DFT results

## r-boron nitride, [112̄0] axis strained uniaxially by -1.5%
r2SCAN+rVV10 results
theoretical smallest direct gap: 5.404 eV
experimental value: BN (hexagonal (layered), P63/mmc): smallest direct gap = 6.42 eV (film, 300 K, photocurrent excitation spectroscopy)